formula & symmetry & system & measured & theory & remark & result \\
\hline
ordered LaRuSi$_{0.25}$Ge$_{0.75}$ & I4mm & - & - & r²SCAN & - & volume 22.1 Å³/atom \\
VTaCO & P-6m2 & - & - & BLYP & - & formation energy -0.96 eV/atom \\
zincblende ZnSe & F-43m & +1.5% uniaxial strain along [001] & unstrained ZnSe (F-43m): refractive index 2.4462 (polycrystal, at 2000 nm, 293 K); unstrained ZnSe (zincblende, F-43m): electronic permittivity 6.2 (300 K) & r²SCAN+D3(BJ)-ATM & - & lowest optical phonon at the zone centre (negative if imaginary) 206.7 cm⁻¹; mean electronic relative permittivity 6.401; long-wavelength refractive index (mean over directions) 2.530 \\
AgCuHgSnS$_4$ & I-4 & - & - & HSE & - & calculated smallest direct gap 0.835 eV \\
ordered Mg$_{0.5}$Hg$_{0.25}$Zn$_{0.25}$Te & Pmm2 & -0.8% biaxial strain in the (100) plane & - & GGA-PBEsol & doubtful & mean electronic relative permittivity 8.155; long-wavelength refractive index (mean over directions) 2.856 \\
CdSn3S4 & P4/mmm & - & - & HSE & - & formation energy -0.41 eV/atom \\
SrNi$_2$As$_2$ & I4/mmm & +3% biaxial strain in the (100) plane & - & optB88-vdW & without LO-TO splitting & highest zone-center phonon 219 cm-1 \\
HfVNi2Ge4 & P4mm & - & - & r²SCAN & doubtful: the cells may be in different spin or electronic states, so their differences needn't come from the stated change & density of states within about 0.2 eV of the Fermi level 0.444 states/eV per atom \\